Computed values

Compound & Space group & Case & Theory & Remark & Result & expt. \\
\hline
Hf4FeIr3 & I4/mmm & - & r2SCAN-L & - & density of states within about 0.2 eV of the Fermi energy 0.673 states/eV per atom; near-EF spin polarization 9.67 %; largest on-site spin moment 1.605 μ_B & - \\
Sn3PbTe4 & Pm-3m & at 1.5 GPa & LDA & - & cell volume per atom 29.7 Å³/atom & - \\
Bi2O2Se (bismuth oxyselenide) & I4/mmm & -0.75% uniaxial strain along [100] & OFR2 & doubtful: the result may have an error that comes from the set-up or the analysis & conduction-band effective mass 0.17 m_e & unstrained Bi2O2Se (tetragonal anti-ThCr2Si2 type, I4/mmm): electron mass = 0.17 m_e (single crystal, in the basal plane, Shubnikov-de Haas) \\
TaZr4W5 & P4/mmm & - & PET-MAD-S 1.6 (machine-learned potential) & - & cell volume per atom 18.3 Å³/atom & - \\
MgCdHg2Se4 & P3m1 & -2% biaxial strain in the (0001) plane & PET-OMAD-S (machine-learned potential) & - & energy relative to the unstrained structure 5.412 meV/atom; average in-plane normal stress (+ tensile, − compressive) -1.599 GPa & - \\
Ag3CuSe2 & R32 & -0.5% biaxial strain in the (11-20) plane & HSE06 & - & cell volume per atom 21.4 Å³/atom & - \\
Ti5Mo & Amm2 & - & PET-OMat-S (machine-learned potential) & - & cell volume per atom 16.9 Å³/atom & - \\
Ta2W2Cu & I4/mmm & - & PBEsol & - & E_form 0.06 eV/atom & - \\
TiGe2 & I4/mmm & - & HSE06 & - & density of states within about 0.2 eV of the Fermi energy 0.710 states/eV per atom; ⟨vF⟩ 5.610 10⁵ m/s & - \\
Ni5Ag4 & I4/mmm & - & r²SCAN & - & density 9.862 g/cc; avg. NN distance rNN 2.505 angstrom; cell length a 7.995 angstrom; unit-cell parameter c 3.819 angstrom; average Ni-site bond length (12 nearest neighbors) 2.645 angstrom & - \\
NaSnBi & P63mc & - & WC & - & theoretical band gap 0.00 eV & - \\
Y2Mn3CrSi4 & P-4m2 & - & PBEsol & - & E_form -0.61 eV/atom & - \\
CsNpCuS3 & Cmcm & +3% uniaxial strain along [010] & r²SCAN & - & net spin moment 0.50 μ_B/atom & - \\
Ag9Pd & P4/m & - & PBEsol & - & density of states within about 0.2 eV of the Fermi energy 0.241 states/eV per atom & - \\
Ta9S8 & P1 & - & v2-sregTM & - & density of states within about 0.4 eV of the Fermi energy 0.407 states/eV per atom & - \\
B2 IrAl & Pm-3m & -0.75% biaxial strain in the (111) plane & HSE06 & - & cell volume per atom 13.2 Å³/atom & - \\
MnFe2PtNi2 & P4mm & +1% biaxial strain in the (001) plane & PBEsol & doubtful & cell volume per atom 12.0 Å³/atom & - \\
ZnHg3S4 & P-43m & - & CHGNet 0.3.0 (machine-learned potential) & - & cell volume per atom 25.3 Å³/atom & - \\
HgMg3S3Te & P3m1 & - & r²SCAN & - & theoretical minimum direct energy gap 0.447 eV & - \\
Y2ZnIn & Imm2 & - & PET-MAD-S 1.6 (machine-learned potential) & - & E_form -0.44 eV/atom & - \\
Ag3AsS4 & Pmn21 & -1% biaxial strain in the (100) plane & LDA & - & theoretical band gap 0.49 eV & - \\
Ba3SrFe2O9 & P-3m1 & - & PBEsol & - & cell length a 5.658 angstrom; unit-cell parameter c 7.341 angstrom; density 6.162 g/cc; avg. NN distance rNN 2.045 angstrom & - \\
Sc2Ti2WAl3 & I-4m2 & - & r²SCAN & - & cell volume per atom 17.4 Å³/atom & - \\
NbWMo4 & Cmmm & - & MS-B86bl & - & cell volume per atom 15.9 Å³/atom & - \\
SrCaCu4O6 & P21/m & - & r²SCAN & doubtful: two programs disagree under PBEsol & b-axis length 9.908 angstrom; unit-cell parameter c 8.846 angstrom & - \\
SrCa3MgIn3 & R-3m & R-3m order with 25% unlike pairs & HSE06 & - & theoretical band gap 0.00 eV & - \\
Mg2LuSbO6 & R3 & - & SevenNet-0 (machine-learned potential) & - & E_form -2.58 eV/atom & - \\
UReB3 & P63/mmc & +3.6% biaxial strain in the (0001) plane, other dimensions held & mBEEF & - & density of states within about 0.2 eV of the Fermi energy 0.841 states/eV per atom; energy relative to the unstrained structure 59.87 meV/atom; average in-plane normal stress (+ tensile, − compressive) 22.30 GPa & - \\
RuO4 & C2/c & at 3 GPa & HSE06+D3 & - & theoretical band gap 3.64 eV & - \\
NiIn4 & I4/mmm & - & r²SCAN & - & cell volume per atom 21.7 Å³/atom & - \\
Ag2CuRu2 & I4/mmm & - & LAK & - & theoretical band gap 0.00 eV & - \\
Ba4Sr6PdPt & Pmmm & - & PBEsol & - & cell length a 4.399 angstrom; b-axis length 5.943 angstrom; unit-cell parameter c 21.83 angstrom; density 4.006 g/cc; avg. NN distance rNN 3.418 angstrom & - \\